Computed values

Q: What does GGA-PBEsol give for triclinic ordered Cs0.75Rb0.25BiH (P1)?
A: The mean atomic volume is 34.2 Å^3/atom.

Q: What does r²SCAN give for cubic Ba2AuSb (Fm-3m)?
A: The mean atomic volume is 35.3 Å^3/atom.

Q: What does GGA-PBEsol give for monoclinic ordered Sn0.5Ge0.5S1.5Se0.25Te0.25 (Cm)?
A: The mean atomic volume is 22.4 Å^3/atom.

Task: estimate the GGA-PBEsol result for rhombohedral TaTiV3Cu (R3m).
Answer: mean atomic volume 14.1 Å^3/atom

Task: estimate the GGA-PBEsol result for monoclinic Ca2AlTaO6 (P2_1/c).
Answer: mean atomic volume 11.0 Å^3/atom

Q: What does EAM (force field) give for trigonal AgCu2 (P3_112)?
A: The mean atomic volume is 13.8 Å^3/atom.

Q: What does GGA-PBEsol give for Ba2SrCaS4 (P2/m)?
A: The mean atomic volume is 28.0 Å^3/atom.

Q: What does rev-vdW-DF2 give for LiCuRuBr6 (R3)?
A: The mean atomic volume is 24.0 Å^3/atom.

Task: estimate the HSE06 result for La4Hf3 (I4/mmm).
Answer: mean atomic volume 30.7 Å^3/atom

Task: estimate the MACE-MPA-0 (machine-learned potential) result for monoclinic ordered AgInSe1.5S0.5 (Pc).
Answer: mean atomic volume 28.3 Å^3/atom

Q: What does EAM (force field) give for orthorhombic Co4NiAg3 (Cmmm)?
A: The mean atomic volume is 13.6 Å^3/atom.

Q: What does r²SCAN+D3(BJ) give for cubic ordered Mg2Sn0.5Ge0.5O4 (F-43m)?
A: The mean atomic volume is 10.5 Å^3/atom.

Task: estimate the r²SCAN result for Lu4Co2Sn5 (C2/m).
Answer: mean atomic volume 22.1 Å^3/atom

Q: What does HSE06 give for orthorhombic Ni6TiSi2Ge2 (Amm2)?
A: The mean atomic volume is 12.1 Å^3/atom.

Q: What does GGA-PBEsol give for InI2 (Pnna)?
A: The mean atomic volume is 41.1 Å^3/atom.
In the lab, InI2 (Pnna) shows a volume of 42.98 Å³/atom (diffraction).

Q: What does HSE06 give for trigonal BaTa2O6 (P-31m)?
A: The mean atomic volume is 15.7 Å^3/atom.